Calculated properties

YNbO4 [P21/c], -1.2% biaxial strain in the (001) plane / DFT-PBEsol / computed E_g: 2.14 eV [observed: YNbO4 (C2/c): optical gap = 4.4 eV (at an unstated temperature, from Tauc plots of transmittance, on a single crystal)]
rhombohedral NbKO₃ [R3m, rhombohedral], +2% uniaxial strain along [0001] / DFT-PBEsol / computed E_g: 2.47 eV
Mo₃WS₈ [Pmm2, orthorhombic], +1.8% shear strain between [100] and [010] / GFN1-xTB (tight binding) (remark: doubtful: it relaxed to a cell whose proportions differ from the given one's by over 8%) / computed E_g: 1.03 eV
Y2HfSiO7 [Cm] / DFT-PBEsol / computed E_g: 4.65 eV
PbAl2HfO6 [R32] / DFT-HSE06 / computed E_g: 3.53 eV
Mg₂PBr [P3m1, trigonal] / SCAN / computed E_g: 2.51 eV
α-KTe / DFT (LDA) (remark: doubtful: the gap is so narrow that the bands may be crossed or inverted) / computed E_g: 0.05 eV
InGaAs2 [Aem2], -1.5% uniaxial strain along [001] / revPBE / computed E_g: 0.00 eV [observed: Ga0.5In0.5As (alloy, F-43m): band gap = 0.72 eV (polycrystal, 300 K, direct, n = 5e16 to 2.5e18 cm-3, photoconductivity)]
MoSnS3Se [P3m1] / DFT-HSE06 / computed E_g: 0.00 eV
Mn₂CsP₂ [I4/mmm, tetragonal], +0.8% biaxial strain in the (001) plane / DFT (LDA) / computed E_g: 0.00 eV
hexagonal GeSb₂Te₄ [R3̄m, rhombohedral], +1.8% shear strain between [11-20] and [1-100] / DFT-PBE / computed E_g: 0.00 eV
cubic perovskite TiBaO₃, +1.2% biaxial strain in the (001) plane / GW (G0W0@PBE) / computed E_g: 2.93 eV [observed: unstrained TiBaO3 (Pm-3m): band gap = 3.41 eV (thermal gap from high-temperature equilibrium conductivity (above 600 C), conductivity minimum vs PO2)]
Zn₅Fe₅CdCa [P3m1, trigonal] / DFT-r2SCAN / computed E_g: 0.00 eV
ZnGeN₂ [R3m, rhombohedral] / HSEsol / computed E_g: 0.48 eV [observed: ZnGeN2 (orthorhombic, Pna21): band gap = 3.3 eV (direct)]
Hg₃SSeTe [P3m1, trigonal], +0.8% biaxial strain in the (0001) plane / PBE0 (remark: doubtful: the k-mesh, or the interpolation on it, may be too coarse) / computed E_g: 0.66 eV
WTaS₂Se₂ [P3m1, trigonal], -0.75% uniaxial strain along [11-20] / PBE+D3(BJ) / computed E_g: 0.00 eV